DFT results

Within PBE+D3(BJ), PtS2 (platinum disulphide) (space group P-3m1) is found to have a lattice constant a of 3.583 Å, a lattice constant c of 4.654 Å, a density of 8.318 g/cm³, a mean distance to the nearest neighbour of 2.396 Å and a mean spacing of the layers of 4.654 Å. Measurements on it find a = 3.543, c = 5.039 Å (Cd(OH)2 type, 293 K, X-ray powder diffraction) and a density of 7.85 g/cm³ (hexagonal, 298 K).
YSc5N6 (space group P-3m1) was studied in GGA-PBEsol, where its lattice constant a equals 3.209 Å and its lattice constant c equals 15.72 Å.
Within r²SCAN, TaWN2 (space group Pmm2) is found to have a lattice constant a of 2.876 Å, a lattice constant b of 2.900 Å and a lattice constant c of 5.017 Å.
ZnCd4Se5 (space group Cm) was studied in GGA-PBE, where its lattice constant a equals 7.470 Å, its lattice constant b equals 4.321 Å, its lattice constant c equals 17.86 Å, its density equals 5.293 g/cm³, its mean distance to the nearest neighbour equals 2.622 Å and its mean distance from Zn to its 4 nearest neighbours equals 2.561 Å.
Within GGA-PBE, K2PtCl4 (dipotassium tetrachloroplatinate) (space group P4/mmm) is found to have a lattice constant a of 7.115 Å and a lattice constant c of 4.265 Å. In experiments on it, a = 6.996, c = 4.105 Å (K2PtCl4 type, 120 K).
In2Ga2Se3Te (space group P3m1) was studied in PBE+D3(BJ), where its lattice constant a equals 3.979 Å and its lattice constant c equals 16.36 Å.
Ge6Si (space group Cm) was studied in GGA-PBE, where its lattice constant a equals 7.013 Å, its lattice constant b equals 4.042 Å and its lattice constant c equals 23.27 Å.
GaTeCl (space group Pnnm) was studied in PBE+D3(BJ), where its lattice constant a equals 5.822 Å, its lattice constant b equals 14.22 Å and its lattice constant c equals 4.096 Å. When it is measured, a = 5.852, b = 14.466, c = 4.082 Å (diffraction, on the paper's own axes).